Q: What does PBE give for K2Cd2Cl3I3 [P-4m2] (remark: doubtful)?
A: The harmonic mean of the directional hole effective masses is 5.186 m0.

Task: estimate the MACE-MPA-0 (machine-learned potential) result for NaBaZrBiO₆ [No. 129] (uniaxially strained by -0.5% along [110]).
Answer: volume 15 Å³/atom

Q: What does LDA give for Hg₄SSe₂Te [No. 8]?
A: The calculated energy gap is 0.0 eV.

Q: What does WC give for CoMg2 [P-3m1]?
A: The density of electronic states g(E) within roughly 0.2 eV on either side of the Fermi level is 0.749 states/eV per atom, the DOS spin polarization near EF is -47.00 % and the max. atomic spin moment ms is 1.317 μB.

Q: What does MACE-MPA-0 (machine-learned potential) give for InGa₂Al₃N₆ [No. 8] (uniaxially strained by -1.5% along [100])?
A: The strain-induced change in total energy is 2.213 meV per atom and the axial stress under uniaxial loading (tensile positive) is -3.963 GPa.

Q: What does r2SCAN give for NaLiTa2Se6 [Cmmm]?
A: The density of electronic states g(E) within roughly 0.2 eV on either side of the Fermi level is 0.200 states/eV per atom.

Experimentally, SiO2 (amorphous) has a band gap of 8.9 eV (approximate).
Task: estimate the r2SCANh result for high cristobalite (silica).
Answer: calculated energy gap 6.8 eV

Q: What does HSE06 give for SnSi₃Ge₄ [No. 215]?
A: The calculated energy gap is 0.8 eV.

Measurements on ZrSiO4 (I41/amd) find a volume of 10.94 Å³/atom (diffraction).
Q: What does MACE-MPA-0 (machine-learned potential) give for ZrSiO₄ (zirconium silicate) [No. 26]?
A: The volume is 18 Å³/atom.

In experiments on Sn3N4 (γ, spinel, Fd-3m), the Vickers hardness is 11 GPa.
Q: What does PBEsol give for Sn3N4 [I-43d]?
A: The νH is 0.277 and the Vickers hardness predicted by an empirical model is 6.052 GPa.

Task: estimate the PBE result for Cd₇ZnS₄Te₄ [No. 160] (uniaxially strained by +2% along [0001]).
Answer: strain-induced change in total energy 2.268 meV per atom and axial stress under uniaxial loading (tensile positive) 1.226 GPa

Task: estimate the PET-OMat-S+D3(BJ) (machine-learned potential) result for Sb2S3 [R-3m] (-1.2% biaxial strain in the (0001) plane).
Answer: min. optical phonon freq. at Γ (imag. as negative) 52.76 cm^-1

In experiments on CoPd (Fm-3m), the saturation moment per atom is 1.16 μB (extrapolated to 0 K and infinite field, magnetic induction).
Q: What does PBE give for CoPd [No. 156]?
A: The magnetic moment per atom is 1.1 μ_B/atom.

Q: What does PBE give for WVSeTe3 [P3m1] (remark: doubtful: it includes the strain energy of another functional's geometry)?
A: The heat of formation is -0.3 eV/atom.

Measurements on LiNbO3 (R3c) find an optical gap of 3.8 eV (optical absorption).
Q: What does r2SCANh give for LiNbO₃ (lithium niobate) [No. 14]?
A: The calculated energy gap is 4.7 eV.

Task: estimate the HSE03 result for a nanosheet of Sb₆STe₈ (biaxial strain ε∥ = +1.6%).
Answer: calculated direct band gap 0.970 eV

Q: What does PBE+U give for EuDy₂S₄ [No. 62]?
A: The heat of formation is -2.4 eV/atom.

Task: estimate the PBEsol result for HfGe₂Si₃N₈ [No. 8].
Answer: lattice constant a 9.957 Å, cell parameter along the b axis 5.775 Å, lattice constant c 5.788 Å, density 6.336 g/cm^3, mean nearest-neighbour distance 1.870 Å and angle between the a and c axes of the conventional cell 125.0 deg

Task: estimate the PBE result for HgZn₅S₄Se₂ [No. 8] ((001) biaxial strain, ε = +1%).
Answer: conduction-band effective mass 0.11 m0

Q: What does PBEsol give for a nanosheet of PbSe (lead selenide) (uniaxial ΔL/L0 = -0.5% along the in-plane direction orthogonal to a shortest lattice vector)?
A: The mean nearest-neighbour distance is 2.796 Å, the vertical distance between the top and bottom atoms is 2.852 Å, the shortest Se–neighbor distance in the first coordination shell is 2.796 Å, the longest Se bond length in the first coordination shell is 3.056 Å and the resulting in-plane strain in the transverse direction is 0.297 %.

Q: What does r2SCAN give for B2 cobalt aluminide ((110) biaxial strain, ε = -0.5%)?
A: The min. optical phonon freq. at Γ (imag. as negative) is 347.2 cm^-1.

Task: estimate the MS2 result for AgCuSn₂ [No. 99] (remark: doubtful).
Answer: average band velocity magnitude at EF 9.135 10⁵ m/s

Q: What does PBE give for L21 Co₂MnSb?
A: The magnetic moment per atom is 1.5 μ_B/atom.

Q: What does PET-OMAD-S (machine-learned potential) give for ZrSc3N4 [Pm-3m]?
A: The min. optical phonon freq. at Γ (imag. as negative) is 236.3 cm^-1.